First-principles data

When SrBeO₂ in R-3c is calculated with PBE0, the atomic volume is 13.1 Å³ per atom. When Ac₂NiPd in Pmma is calculated with DFT-r2SCAN, the atomic volume is 26.9 Å³ per atom. When CsCdSb in P2₁3 is calculated with DFT-r2SCAN, the atomic volume is 40.3 Å³ per atom. We ran DFT-r2SCAN on LiV₃N₄ in Cmmm and found that its atomic volume is 8.5 Å³ per atom. We ran DFT-r2SCAN on Li₂AuPSe₄ in I-4 and found that its atomic volume is 23.6 Å³ per atom. We ran r²SCAN+rVV10 on LuYBr₃Cl₃ in R3 and found that its atomic volume is 31.3 Å³ per atom. When YMgCdIn in F-43m is calculated with DFT-PBEsol, the atomic volume is 23.0 Å³ per atom. We ran DFT-r2SCAN on ZnCN₂ in I-4m2 and found that its atomic volume is 13.0 Å³ per atom. Experiment gives ZnCN2 (I-42d) a volume of 13.16 Å³/atom (293 K, diffraction). When PtSe₂ in Fd-3m is calculated with DFT-r2SCAN, the atomic volume is 23.9 Å³ per atom. Measurements on PtSe2 (P-3m1) find a volume of 20.18 Å³/atom (diffraction). We ran rev-vdW-DF2 on TaTeS in R3m and found that its atomic volume is 22.8 Å³ per atom. We ran DFT-r2SCAN on Sr2NiZrO6 in I4/m and found that its atomic volume is 12.1 Å³ per atom. We ran DFT-r2SCAN on NaCON in R-3c and found that its atomic volume is 10.7 Å³ per atom. We ran r²SCAN+rVV10 on Na₂BaMgBi₂ in Pmc2₁ and found that its atomic volume is 31.9 Å³ per atom. When Sr2Y2Cu5Si in R3m is calculated with DFT-r2SCAN, the atomic volume is 23.2 Å³ per atom. We ran DFT-PBEsol on BaGe₃ in Pm-3m and found that its atomic volume is 23.4 Å³ per atom. We ran DFT-r2SCAN on W₃NiP₄ in R3m and found that its atomic volume is 14.1 Å³ per atom.